{"compound": "orthorhombic NbMo3O8", "space_group": "Cmmm, no. 65", "method": "DFT-r2SCAN", "DOS near EF (about ±0.4 eV) [states/eV per atom]": 0.329}
{"compound": "PbMgFeH6", "space_group": "F-43m", "method": "revPBE", "hole conductivity effective mass (directional harmonic mean) [mₑ]": 2.852}
{"compound": "tetragonal GdAuSb2", "space_group": "P4/nmm, no. 129", "method": "DFT-PBEsol", "magnetic moment per atom [μB per atom]": 1.72}
{"compound": "rhombohedral K4BeP2", "space_group": "R-3m, no. 166", "method": "SevenNet-l3i5 (machine-learned potential)", "remark": "without LO-TO splitting", "highest-frequency Γ mode without LO–TO splitting [cm^-1]": 840}
{"compound": "Ba2ZrTiO6", "space_group": "Fm-3m", "system": "+0.5% biaxial strain in the (001) plane", "method": "rigid-ion Morse (force field)", "V/N [A^3/atom]": 13.8}
{"compound": "tetragonal Ba2TiPbO6", "space_group": "P4/mmm, no. 123", "method": "DFT-PBEsol", "ΔHf [eV/atom]": -2.46}
{"compound": "monoclinic CaZrPd4P4", "space_group": "C2/m, no. 12", "method": "DFT-PBE", "V/N [A^3/atom]": 16.3}
{"compound": "LiSnH3", "space_group": "P4mm", "method": "MACE-MPA-0 (machine-learned potential)", "lowest zone-center optical phonon frequency (negative if imaginary) [cm^-1]": -551.5}
{"compound": "rhombohedral Li8HfO6", "space_group": "R-3, no. 148", "system": "(0001)-plane biaxial strain: +1.6%", "method": "HSE06@PBE", "calculated electronic band gap [eV]": 7.18}
{"compound": "orthorhombic Sn2AsBr", "space_group": "Amm2, no. 38", "system": "under 0.5 GPa", "method": "DFT (LDA)", "average electron speed at the Fermi level [10⁵ m/s]": 4.908}
{"compound": "tetragonal Fe2Co", "space_group": "I4/mmm, no. 139", "method": "DFT-PBEsol", "remark": "not the ground state", "mass density [g/cc]": 9.044, "mean nearest-neighbour (NN) spacing [Å]": 2.429, "cell parameter a [Å]": 2.429, "c [Å]": 10.62, "⟨dNN⟩ (Co site, 12-fold coordination) [Å]": 2.432}
{"compound": "monoclinic ordered Hg0.5Zn0.5S", "space_group": "Cm, no. 8", "system": "(010) in-plane biaxial strain of +1.5%, no out-of-plane cell relaxation", "method": "DFT-r2SCAN", "mean nearest-neighbour (NN) spacing [Å]": 2.435, "minimum first-shell distance around S [Å]": 2.367, "largest S–ligand distance in the first coordination shell [Å]": 2.584}
{"compound": "TiSnSe4", "space_group": "I-4m2", "method": "GW (G0W0@PBE)", "remark": "doubtful: the step to a band edge, which was taken from another method's bands, may not hold here", "calculated minimum direct band gap [eV]": 0.659}
{"compound": "tetragonal Ag6MnO4", "space_group": "P4_2/nmc, no. 137", "method": "PBE+U", "V/N [A^3/atom]": 15.7}
{"compound": "monoclinic KPS3", "space_group": "C2/m, no. 12", "method": "PET-OMat-S (machine-learned potential)", "ΔHf [eV/atom]": -0.69}
{"compound": "ordered InTe0.5Se0.5", "system": "two-dimensional structure, +3% in-plane biaxial strain", "method": "DFT-HSE06", "remark": "doubtful", "EA [eV]": 4.50}
{"compound": "tetragonal V3B2", "space_group": "P4/mbm, no. 127", "system": "[001], [100] shear strain component = +4.5%", "method": "DFT-r2SCAN", "DOS near EF (about ±0.2 eV) [states/eV per atom]": 0.330, "elastic strain energy [meV/atom]": 13.96, "shear stress τ [GPa]": 10.14}
{"compound": "dhcp aluminum", "space_group": "P6_3/mmc, no. 194", "system": "[1-100], [11-20] shear strain component = +2.25%", "method": "DFT-r2SCAN", "DOS near EF (about ±0.2 eV) [states/eV per atom]": 0.366, "average electron speed at the Fermi level [10⁵ m/s]": 13.55, "elastic strain energy [meV/atom]": 1.474, "shear stress τ [GPa]": 0.952}
{"compound": "CdSc2O4", "space_group": "Fd-3m", "method": "RPBE", "V/N [A^3/atom]": 13.7}
{"compound": "rhombohedral Na3SbSeS3", "space_group": "R3m, no. 160", "system": "(0001)-plane biaxial strain: -0.75%", "method": "DFT-r2SCAN", "cell parameter a [Å]": 10.00, "c [Å]": 6.601, "mass density [g/cc]": 3.187, "mean nearest-neighbour (NN) spacing [Å]": 2.577, "minimum first-shell distance around S [Å]": 2.339, "largest S–ligand distance in the first coordination shell [Å]": 2.339}
{"compound": "Ba2ZrSnO6", "space_group": "P4/mmm", "experiment": "BaZr0.5Sn0.5O3 (alloy, Pm-3m): band gap = 4.2 eV (UV-vis diffuse reflectance at room temperature)", "method": "HSE06@PBE", "calculated electronic band gap [eV]": 3.98}
{"compound": "rhombohedral LaAlO3", "space_group": "R-3c", "system": "+3% uniaxial strain along [0001], other dimensions held", "method": "DFT-PBEsol", "elastic strain energy [meV/atom]": 11.14, "longitudinal stress in uniaxial tension (+) or compression (−) [GPa]": 11.08}
{"compound": "hexagonal TiS (titanium(II) sulfide)", "space_group": "P6_3/mmc, no. 194", "experiment": "volume = 15.18 Å³/atom (diffraction)", "method": "MACE-MPA-0 (machine-learned potential)", "V/N [A^3/atom]": 14.8}
{"compound": "orthorhombic FePtNi2", "space_group": "Pmm2, no. 25", "system": "under uniaxial strain of +0.75% in the [100] direction", "method": "LAK", "magnetic moment per atom [μB per atom]": 1.33}